Calculated properties

Q: What does DFT-PBE give for SnGe6Pb in Pm (-2% biaxial strain in the (100) plane)?
A: The mean atomic volume is 26.9 A^3/atom.

Q: What does MACE-MPA-0 (machine-learned potential) give for Ni4GeSi in #166?
A: The mean atomic volume is 13.1 A^3/atom.

Task: estimate the DFT-PBEsol result for TaTi3C4 in Pm-3m.
Answer: mean atomic volume 10.2 A^3/atom

Q: What does DFT-PBEsol give for Rh4SbAs in #166?
A: The mean atomic volume is 16.5 A^3/atom.

Task: estimate the vdW-DF result for FePtNi2 in R-3m.
Answer: mean atomic volume 13.2 A^3/atom

Task: estimate the DFT-PBEsol result for ZrMo3N4 in #164 (pressurized to 12 GPa).
Answer: mean atomic volume 9.9 A^3/atom

Task: estimate the DFT-r2SCAN result for NaCl-type CeO.
Answer: mean atomic volume 15.3 A^3/atom

Task: estimate the DFT-PBE result for WO3 in #129.
Answer: mean atomic volume 14.3 A^3/atom
In experiments on it, the volume is 13.83 Å³/atom (diffraction).

Task: estimate the PET-MAD-S 1.6 (machine-learned potential) result for Cd7Si in #123 (ε_[001] = -0.5%, uniaxial).
Answer: mean atomic volume 20.7 A^3/atom

Q: What does DFT-PBE give for ScCuMn2S4 in #123?
A: The mean atomic volume is 16.2 A^3/atom.

Q: What does PBE+U give for KCo3Al8O17 in R3m?
A: The mean atomic volume is 10.9 A^3/atom.

Q: What does DFT-r2SCAN give for In2Ga2AsSb3 in #8 (under biaxial strain of +1% in the (001) plane)?
A: The mean atomic volume is 30.6 A^3/atom.

Q: What does DFT-PBE give for ZrNb in #166?
A: The mean atomic volume is 20.7 A^3/atom.

Task: estimate the TPSS result for SnGe in P63/mmc (remark: doubtful: it relaxed to a cell whose proportions differ from the given one's by over 8%).
Answer: mean atomic volume 24.1 A^3/atom

Task: estimate the DFT-r2SCAN result for B2 PdCu (pressurized to 3 GPa).
Answer: mean atomic volume 13.1 A^3/atom
When PdCu (Pm-3m) at ambient pressure is measured, the volume is 13.34 Å³/atom (diffraction).

Task: estimate the Stillinger-Weber (force field) result for Cd6SSe5 in P3m1.
Answer: mean atomic volume 27.2 A^3/atom

Q: What does DFT-PBEsol give for RuCo3Ge2Si2 in Cm (-1% biaxial strain in the (001) plane)?
A: The mean atomic volume is 12.6 A^3/atom.

Task: estimate the SevenNet-0 (machine-learned potential) result for L10 NiFe (ε_[001] = +1.6%, uniaxial).
Answer: mean atomic volume 11.3 A^3/atom
In experiments on unstrained NiFe (P4/mmm), the volume is 11.49 Å³/atom (diffraction).

Q: What does DFT-PBE give for L10 PtZn in P4/mmm?
A: The mean atomic volume is 14.6 A^3/atom.
Experiment gives it a volume of 14.40 Å³/atom (diffraction).

Q: What does DFT-PBEsol give for MnRhGe in P-62m?
A: The mean atomic volume is 14.3 A^3/atom.
Measurements on MnRhGe (Ima2) find a volume of 14.71 Å³/atom (diffraction).

Task: estimate the DFT (LDA) result for GaAlSb2 in #8 (ε_[001] = -1.6%, uniaxial).
Answer: mean atomic volume 28.1 A^3/atom

Q: What does DFT-PBE give for Cs2AuTlI6 in #123 (pressurized to 8 GPa)?
A: The mean atomic volume is 35.3 A^3/atom.

Task: estimate the DFT-PBE result for CdAlInTe4 in #82 (pressurized to 3 GPa).
Answer: mean atomic volume 32.2 A^3/atom

Q: What does PBE+D3(BJ) give for VZrS2Se2 in #164 (under biaxial strain of -1.5% in the (0001) plane)?
A: The mean atomic volume is 19.6 A^3/atom.

Q: What does DFT (LDA) give for GaAlBN3 in #8?
A: The mean atomic volume is 11.9 A^3/atom.

Q: What does MACE-MPA-0 (machine-learned potential) give for InGaAl2O6 in #8 (under biaxial strain of -1.5% in the (010) plane)?
A: The mean atomic volume is 10.9 A^3/atom.

Q: What does DFT-r2SCAN give for WMoN2 in P-3m1 (at 16 GPa)?
A: The mean atomic volume is 9.7 A^3/atom.

Q: What does DFT-PBE give for CuAlO2 in #160 (pressurized to 1.5 GPa)?
A: The mean atomic volume is 11.4 A^3/atom.
Measurements on CuAlO2 (R-3m) at ambient pressure find a volume of 10.04 Å³/atom (diffraction).

Q: What does MACE-MPA-0 (machine-learned potential) give for MgZn4O5 in #82 (under biaxial strain of +1% in the (001) plane)?
A: The mean atomic volume is 12.4 A^3/atom.

Task: estimate the PET-MAD-S 1.6 (machine-learned potential) result for Lu3InN4 in #65.
Answer: mean atomic volume 13.0 A^3/atom

Task: estimate the DFT-PBEsol result for InGaScAlO6 in #8 (under biaxial strain of -1.2% in the (001) plane).
Answer: mean atomic volume 11.6 A^3/atom

Q: What does DFT-PBEsol give for NbSiC2 in #156?
A: The mean atomic volume is 12.1 A^3/atom.